chalcopyrite LiAlTe$_2$ was studied in GW (G0W0@PBE), where its theoretical band gap equals 3.23 eV. A free-standing 2D crystal of MoSeTe (space group C2/m) (1 layer thick) was studied in LDA, where its theoretical band gap equals 1.17 eV. Within HSE06@PBE, the (0001) surface plane of beta-Ge$_3$N$_4$ (space group P6$_3$/m) (6.2 Å slab) is found to have a theoretical band gap of 2.30 eV. Within r²SCAN, Bi$_2$GaSbTe$_6$ (space group Cm) is found to have a theoretical band gap of 0.00 eV. Within LDA, the (11$\bar{2}$0) surface plane of WZ InAs (4.3 Å slab) is found to have a theoretical band gap of 1.65 eV. In the lab, InAs (wurtzite, P63mc) shows a band gap of 0.48 eV (nanostructure, 10 K, polarized photocurrent spectroscopy). La$_2$ScAlO$_6$ (space group R$\bar{3}$) was studied in PW91, where its theoretical band gap equals 4.36 eV. The (001) surface plane of SrTe$_2$ (space group Pa$\bar{3}$) (4.0 Å slab) was studied in HSE06@PBE, where its theoretical band gap equals 2.22 eV. PtTe$_2$ (space group C2/m) was studied in PBE+D3(BJ), where its theoretical band gap equals 0.00 eV. In the lab, PtTe2 (1T monolayer, P-3m1) shows a band gap of 0.51 eV (monolayer, film, scanning tunneling spectroscopy). AlN (space group P$\bar{6}$m2) was studied in LDA (remark: doubtful: it relaxed to a cell whose proportions differ from the given one's by over 8%), where its theoretical band gap equals 1.77 eV. Measurements on AlN (hexagonal) find a band gap of 6.2 eV (300 K, direct). Within HSE06, Ca2SeTe (space group R-3m) is found to have a theoretical band gap of 2.42 eV. A free-standing 2D crystal of InSbTe$_3$ (space group R3m) (3-layer) was studied in PBE+D4, where its theoretical band gap equals 0.00 eV. VNbN$_2$ (space group Cmc2$_1$) was studied in LDA, where its theoretical band gap equals 0.00 eV.